Computed values

When Co (P63/mmc) at ambient pressure is measured, the saturation moment per atom is 1.7 μB (0 K). Within PBEsol, α-Co [P6_3/mmc, #194] (10 GPa) is found to have a net moment of 1.55 μB/atom. orthorhombic GdFe5Ge7 [Imm2, #44] was studied in PBE+U, where its net moment equals 0.03 μB/atom. Within PBE, trigonal Li17Ni3Sn6 [P31m, #157] is found to have a net moment of 0.00 μB/atom. Experimentally, NiFe (alloy, Fm-3m) has a saturation moment per atom of 1.64 μB (magnetic induction). L10 NiFe [P4/mmm, #123] was studied in LDA, where its net moment equals 1.58 μB/atom. Within RPBE, VOTe [Pmn21] (on the lattice of VOSe) is found to have a net moment of 0.58 μB/atom. Within r2SCAN, monoclinic Na2CoCrO4 [C2/c, #15] is found to have a net moment of 0.00 μB/atom. In the lab, LaCoO3 (phase not stated) shows a saturation moment per atom of 0.14 μB (epitaxial film under tensile strain). Within HSEsol, rhombohedral LaCoO3 [R-3c, #167] is found to have a net moment of 0.40 μB/atom. rhombohedral CrAl3O6 [R3, #146] (6 GPa) was studied in PBE+U, where its net moment equals 0.30 μB/atom. orthorhombic MnFePtNi5 [Immm, #71] (uniaxial [001] strain of +2%) was studied in r2SCAN, where its net moment equals 1.33 μB/atom. MnFe2PtNi8 [P4mm] was studied in LDA, where its net moment equals 1.17 μB/atom. Within LDA, FeOCl [P2/c] (+0.5% uniaxial strain along [100]) is found to have a net moment of 0.00 μB/atom. trigonal Na2CoNiO4 [P-3m1, #164] was studied in rSCAN, where its net moment equals 0.52 μB/atom. Within PBE, orthorhombic Mn3Co3Al2N2 [Pmmm, #47] is found to have a net moment of 0.14 μB/atom. Within PBE, rhombohedral Zr2Cr6Fe11 [R-3m, #166] is found to have a net moment of 0.86 μB/atom. triclinic CuFeRh2F12 [P-1, #2] was studied in PBEsol, where its net moment equals 0.44 μB/atom. Within RPBE, Nb2RuFe [P4/mmm] is found to have a net moment of 0.37 μB/atom. Within LDA, orthorhombic Fe2CoPtB2 [Fmm2, #42] (in the Fe2CoNiB2 lattice) is found to have a net moment of 0.43 μB/atom. tetragonal EuPd2Ge2 [P4/nmm, #129] ((110) plane strained biaxially by +0.75%) was studied in PBE, where its net moment equals 1.38 μB/atom. Within HSE06, Ga3CeO4 [Amm2] (at 15 GPa) is found to have a net moment of 0.11 μB/atom. Within PBE+D3(BJ), MoReTe4 [P-6m2] (at 4.5 GPa) is found to have a net moment of 0.00 μB/atom. Within RPBE, orthorhombic MnFePd3Ni3 [Amm2, #38] ((001) plane strained biaxially by +1.5%) is found to have a net moment of 1.22 μB/atom. monoclinic FeZn13 [C2/m, #12] ((001) plane strained biaxially by -1%) was studied in LDA, where its net moment equals 0.02 μB/atom. tetragonal Ca2VO3F [P4/nmm, #129] was studied in PBE+U, where its net moment equals 0.00 μB/atom. monoclinic Pd2MnNiO4 [C2/m, #12] was studied in PBE, where its net moment equals 0.55 μB/atom.